DFT results

With SevenNet-0 (machine-learned potential), we obtain for TaFe2B4 in Immm a volume of 9 Å^3/atom.
With PET-MAD-S 1.6 (machine-learned potential), we obtain for high-pressure clinoenstatite (magnesium metasilicate) in C2/c (-1% biaxial strain in the (100) plane) a volume of 10 Å^3/atom. When unstrained MgSiO3 (Pbca) is measured, the volume is 10.40 Å³/atom (diffraction).
With DFT (r2SCAN), we obtain for In5SnSb2AsTe in P1 (+1% biaxial strain in the (001) plane) a volume of 35 Å^3/atom.
Calculations on In3Sb2As in I4/mmm (+0.8% uniaxial strain along [110]) with PET-OMat-S (machine-learned potential) yield a volume of 27 Å^3/atom.
With DFT (PBEsol), we obtain for HfCoNiSi3 in R3m (+1.5% biaxial strain in the (0001) plane) a volume of 15 Å^3/atom.
Calculations on Mo3CAs in Cmcm (+1% biaxial strain in the (001) plane) with r2SCAN+SOC yield a volume of 14 Å^3/atom.
With r2SCAN+SOC, we obtain for LuZr8 in P6/mmm a volume of 24 Å^3/atom.
With rev-vdW-DF2, we obtain for ZrTiTe4 in P2/m a volume of 28 Å^3/atom.
Calculations on Ba2SnAl in R3m with DFT (PBEsol) yield a volume of 41 Å^3/atom.
Calculations on LaPtAu2 in C2/c with AM05 yield a volume of 21 Å^3/atom.
Calculations on VRh in Pmma with DFT (PBEsol) yield a volume of 13 Å^3/atom. In experiments on VRh (P4/mmm), the volume is 13.58 Å³/atom (diffraction).
With DFT (r2SCAN), we obtain for IrRu8 in I4/mmm a volume of 14 Å^3/atom.
With DFT (PBEsol), we obtain for Ti4NiGaN2 in P-6m2 (-1.5% uniaxial strain along [1-100]) a volume of 12 Å^3/atom.
Calculations on FeNi2Ga in P4/mmm with rVV10 yield a volume of 12 Å^3/atom.
With vdW-DF-cx, we obtain for Y2Sb in P4/nmm a volume of 27 Å^3/atom.
With PET-OMat-S (machine-learned potential), we obtain for TiW2Mo4Al in R3m (-2% uniaxial strain along [0001]) a volume of 16 Å^3/atom.
With Stillinger-Weber (force field), we obtain for CdZn5SSe5 in P3m1 (-0.8% uniaxial strain along [11-20]) a volume of 23 Å^3/atom.
Calculations on Sr2TeSe2 in I4/mmm with DFT (r2SCAN) yield a volume of 31 Å^3/atom.
With hybrid DFT (HSE06), we obtain for InPd6Te in P4/mmm (+2% uniaxial strain along [110]) a volume of 16 Å^3/atom.
Calculations on magnesium indium selenide in I422 (at 4 GPa) with PBEsol+D3 yield a volume of 23 Å^3/atom.
With DFT (PBEsol), we obtain for Y2Si2O7 in Fd-3m (-0.5% uniaxial strain along [110]) a volume of 10 Å^3/atom. As measured, unstrained Y2Si2O7 (C2/m) has a volume of 12.91 Å³/atom (100 K, diffraction).
Calculations on Sn2SeSO10 in C2 (at 1.5 GPa) with hybrid DFT (HSE06) yield a volume of 14 Å^3/atom.
Calculations on CaCoCu4O6 in Pmm2 with DFT (PBEsol) yield a volume of 11 Å^3/atom.
With HISS, we obtain for RhPt3 in Pm-3m (-1.2% biaxial strain in the (001) plane) a volume of 14 Å^3/atom.